At the PBEsol level, ordered Mg<sub>0.5</sub>Zn<sub>0.5</sub>O (space group R-3m) shows a formation energy from the elements of -2.1 eV per atom.

According to HSE06@PBE, MgCaO<sub>2</sub> (space group R-3m) has a calculated smallest direct gap of 6.180 eV.

At the PBEsol level, ordered Sn<sub>0.5</sub>Si<sub>0.5</sub>O<sub>2</sub> (space group P2<sub>1</sub>) (biaxial ε<sub>∥</sub> = +1%, (010) plane) shows an average electron effective mass of 0.54 m0.

At the PET-MAD-S 1.6 (machine-learned potential) level, ordered Sn<sub>0.5</sub>Ge<sub>0.2</sub>Si<sub>0.3</sub> (space group R3m) ([0001] axis strained uniaxially by +1.5%) shows an average volume per atom of 28 Å^3/atom.

At the PET-OMat-S (machine-learned potential) level, PtNi<sub>5</sub>Si<sub>3</sub> (space group Amm2) (remark: doubtful: it relaxed to a cell whose proportions differ from the given one's by over 8%) shows a formation energy from the elements of -0.5 eV per atom.

At the PBEsol level, ordered Ge<sub>0.5</sub>Si<sub>0.5</sub>O<sub>2</sub> (space group Cmmm) (+2% biaxial strain parallel to (001), zero out-of-plane strain) shows a static k value of 14.

At the LDA level, ordered CdSe<sub>0.75</sub>Te<sub>0.25</sub> (space group P3m1) shows a lowest zone-centre optic mode frequency (negative when imaginary) of 24.43 cm⁻¹.

Measurements on Fe3Pt (Pm-3m) at ambient pressure find a = 3.727 Å. At the PBE level, L12 Fe<sub>3</sub>Pt (P = 3 GPa) shows a lattice parameter along the a axis of 3.714 Å, a D<sub>calc</sub> of 11.75 g/cm³ and an average nearest-neighbor distance of 2.626 Å.

According to BLYP, a two-dimensional (2D) nanosheet of tantalum disulfide (TaS<sub>2</sub>) has a mean density of states in a window of roughly ±0.2 eV centred on E<sub>F</sub> of 0.614 states/eV per atom.

Experiment gives Ag2HgI4 (I-4) a volume of 36.01 Å³/atom (diffraction). According to PBEsol, Ag2HgI4 (space group I-4) has an average volume per atom of 36 Å^3/atom.

According to r2SCAN, Ni4TiPbO8 (space group F-43m) (on the lattice of Ni4TiGeO8) has a net spin moment of 0.6 μB per atom.

According to r2SCAN, PbGe<sub>2</sub>SiO<sub>8</sub> (space group Pmmm) has a formation energy from the elements of -1.6 eV per atom.